HgCd3SSe3 (Pm, monoclinic) by hybrid DFT (HSE06) => calculated electronic band gap 1.16 eV
AuI (gold(I) iodide) (Cmme, orthorhombic) by optB86b-vdW => calculated electronic band gap 0.98 eV
MoN2 (molybdenum dinitride) (P-6m2, hexagonal), P = 8 GPa by DD-RSH-CAM => calculated electronic band gap 1.24 eV
Zn3HgS3Te (R3m, rhombohedral), -0.8% axial strain in the [1-100] direction by r2SCANh+SOC (remark: doubtful: the gap is so narrow that the bands may be crossed or inverted) => calculated electronic band gap 0.09 eV
SnInNaF6 (P312, trigonal), biaxially strained by +0.5% in the (0001) plane by DFT (PBEsol) => calculated electronic band gap 2.79 eV
HfGe3Si2N8 (R3m, rhombohedral) by revPBE0+SOC => calculated electronic band gap 3.70 eV
ordered Sc0.5In0.5N (C2/m, monoclinic) by hybrid DFT (HSE06) => calculated electronic band gap 2.60 eV
Cd3Ca2Se4Te (Cm, monoclinic), +0.75% axial strain in the [100] direction by DFT-LDA => calculated electronic band gap 0.48 eV
MgTe (P42/mnm) by DSH => calculated electronic band gap 3.79 eV [measured: MgTe (F-43m): band gap 3.5 eV (quoted in the Experimental column of Table 1)]
SrLa2S2F4 (I4/mmm), +1% biaxial strain in the (001) plane by hybrid DFT (HSE06) => calculated electronic band gap 2.78 eV
Hg2Cd4Se2Te3S (C2, monoclinic) by DFT (PBEsol) (remark: doubtful: it relaxed to a cell whose proportions differ from the given one's by over 8%) => calculated electronic band gap 0.07 eV
Cu3Au-type Mn3Ge, +2.4% axial strain in the [001] direction by DFT (PBEsol) => calculated electronic band gap 0.00 eV [measured: unstrained Mn3Ge (phase not stated): band gap 0 eV (a metal, no gap)]